Computed values

Crystal  Symmetry  Case  Method  Remark  Result  observed
Pb4Se2STe  Pm, No. 6  -  DFT-PBEsol  without LO-TO splitting  maximum zone-center phonon frequency (no LO-TO splitting) 169 cm⁻¹  -
AlN  F-43m  -1% biaxial strain in the (001) plane  TM  -  volume per atom 10 Å³/atom  unstrained AlN (P63mc): volume = 10.43 Å³/atom (diffraction)
NaO2Cl  C2/c, No. 15  -0.5% uniaxial strain along [001]  AK13  -  average high-frequency dielectric constant 2.232; orientationally averaged refractive index in the long-wavelength limit 1.494  -
Au4Li  I4/mmm, No. 139  -  r2SCAN+D4+SOC  -  theoretical Eg 0.0 eV  -
Sn2TaSe4Te2  C2/m, No. 12  -  WC  -  theoretical Eg 0.0 eV  -
Ti2GaGe3  Amm2, No. 38  -  DFT-HSE06  -  GH 90.50 GPa; Young's modulus E in the Hill approximation 218.5 GPa; Poisson's ratio (Hill) 0.207; polycrystalline longitudinal sound velocity 6.026 km/s; aggregate shear-wave velocity VS 3.662 km/s; Debye temperature derived from elastic moduli 480.9 K  -
CaMoN2  P63/mmc  -  SevenNet-0 (machine-learned potential)  -  GH 105.2 GPa; Young's modulus E in the Hill approximation 288.3 GPa; elastic constant C11 424.0 GPa; elastic constant C12 283.0 GPa; elastic constant C13 319.2 GPa; elastic constant C33 817.3 GPa  -
NbNi6Ga  P-6m2  -  DFT (LDA)  -  volume per atom 11 Å³/atom  -
SnGe9Si2  P3m1, No. 156  -  DFT-PBEsol  -  bulk modulus 67 GPa  -
Ge5C3  R3m, No. 160  -  DFT-r2SCAN  -  volume per atom 15 Å³/atom  -
ZrMo2SiC4  P3m1, No. 156  -  DFT-HSE06  -  volume per atom 13 Å³/atom  -
CrTiWN3  P3m1, No. 156  -  DFT-r2SCAN  -  volume per atom 9 Å³/atom  -
rhombohedral barium bismuthate  R-3, No. 148  +1.5% biaxial strain in the (11-20) plane  PET-MAD-S 1.6 (machine-learned potential)  doubtful: the cells may differ in a second way, such as a distortion that only some of them made, so their differences needn't come from the stated change  strain-induced change in total energy 2.167 meV per atom  -
Cu6InSn  Fm-3m, No. 225  -  DFT-PBEsol  -  bulk modulus 133 GPa  -
Cu3Zn2Sb  P-3m1, No. 164  -  DFT-PBEsol  -  free-carrier plasma energy averaged over all directions 8.161 eV; ħω_p,ab 7.561 eV; ωp ∥ c 9.243 eV; directionally averaged resistivity–mean free path product 8.263 10⁻¹⁶ Ω m²; bulk resistivity × MFP, basal plane 9.420 10⁻¹⁶ Ω m²; (ρλ)_c 6.634 10⁻¹⁶ Ω m²  -
L12 TiPt3  Pm-3m, No. 221  at 12 GPa  MEAM (force field)  -  volume per atom 15 Å³/atom  TiPt3 (Pm-3m) at ambient pressure: volume = 14.80 Å³/atom (diffraction)
Rh2MnAl  P4/mmm, No. 123  -  DFT-PBEsol  -  magnetic moment 1.0 μB per atom  -
Mg3Zn2Te5  I-4m2  +1.5% uniaxial strain along [001]  DFT-PBEsol  -  volume per atom 31 Å³/atom  -
Hf2NbTiN4  Pmm2, No. 25  -  optB86b-vdW  doubtful: it includes the strain energy of another functional's geometry  E_f -1.8 eV/atom  -
AgHg2ScSe3S  Cm, No. 8  -  DFT-HSE06  -  volume per atom 28 Å³/atom  -
HgScOSe  C2/m, No. 12  -  DFT-r2SCAN  -  aggregate shear-wave velocity VS 1.740 km/s; Debye temperature derived from elastic moduli 215.4 K  -
Cu2HgPbS2Se2  Fmm2, No. 42  -  DFT-r2SCAN  without LO-TO splitting  maximum zone-center phonon frequency (no LO-TO splitting) 272 cm⁻¹  -
Al5N3O3  Pmm2, No. 25  -  DFT-r2SCAN  -  E_f -2.3 eV/atom  -
Nb3VZn2C2  P3m1, No. 156  -  DFT-PBEsol  -  E_f -0.4 eV/atom  -